First-principles data

formula & symmetry & case & theory & remark & result & measured \\
\hline
mackinawite (FeS) & P4/nmm & - & rVV10 & - & K$_0$ 53 GPa & FeS (P-62c): bulk modulus 73 GPa (300 K, compression data) \\
K$_2$MnCoF$_6$ & P4/mmm, #123 & +2.4% uniaxial strain along [100], other dimensions held & PET-OMat-S (machine-learned potential) & not the ground state & ΔE vs. the undeformed cell 2.790 meV/atom; applied uniaxial stress (σ > 0 for tension) 2.411 GPa & - \\
In$_2$PAs & P$\bar{4}$m2, #115 & - & GFN1-xTB (tight binding) & - & average volume per atom 27.2 A^3/atom & - \\
Zr$_2$TiSiO$_8$ & I$\bar{4}$m2, #119 & +2% biaxial strain in the (001) plane & B3LYP & - & theoretical minimum vertical band gap 5.461 eV & - \\
Au2I3 & R-3c & at 8 GPa & DFT (PBE) & - & average DOS within approximately ±0.2 eV of the Fermi level 0.698 states/eV per atom & - \\
Mo4SeTe7 & P3m1 & - & rev-vdW-DF2 & doubtful & electron effective mass m* 0.83 m_e & - \\
MgCdAlGa$_3$O$_8$ & R3m, #160 & - & DFT (PBEsol) & - & electron effective mass m* 0.26 m_e & - \\
GeSi$_3$C$_4$ & P3m1, #156 & +0.75% uniaxial strain along [0001] & GFN1-xTB (tight binding) & - & hole conductivity effective mass (directional harmonic mean) 0.961 m_e; ΔE vs. the undeformed cell 0.819 meV/atom; applied uniaxial stress (σ > 0 for tension) 2.977 GPa & - \\
HfZrSi2O8 & I-4m2 & - & MACE-MPA-0 (machine-learned potential) & - & minimum optical phonon frequency ω$_{min}$ at the Γ point (imaginary modes negative) 147.9 cm⁻¹ & - \\
Sc$_2$Pd$_2$Pb & P4/mbm, #127 & - & PET-OMat-S (machine-learned potential) & - & minimum optical phonon frequency ω$_{min}$ at the Γ point (imaginary modes negative) 43.84 cm⁻¹ & - \\
Fe$_3$Co$_4$PtPd$_4$ & Pmm2, #25 & -2.25% biaxial strain in the (010) plane, other dimensions held & vdW-DF2 & - & net magnetization 1.41 Bohr magnetons per atom & - \\
PdBr$_2$ & C2/c, #15 & +3.6% shear strain between [001] and [010] & PBE0@PBE & - & theoretical minimum vertical band gap 2.962 eV & - \\
MnFeNi6 & Fm-3m & - & DFT (PBEsol) & - & average volume per atom 10.7 A^3/atom & - \\
EuIn$_2$SiGe & I4mm, #107 & - & r2SCAN meta-GGA & doubtful & average DOS within approximately ±0.2 eV of the Fermi level 0.496 states/eV per atom; degree of spin polarisation around E$_F$ 24.72 % & - \\
Si$_5$CGe$_4$ & I$\bar{4}$m2, #119 & +2% biaxial strain in the (001) plane & DFT (PBE) & - & average volume per atom 19.7 A^3/atom & - \\
In$_2$Te$_3$ & - & sheet & PET-MAD-S 1.6 (machine-learned potential) & - & average in-plane Young's modulus of the sheet 56.44 N/m & - \\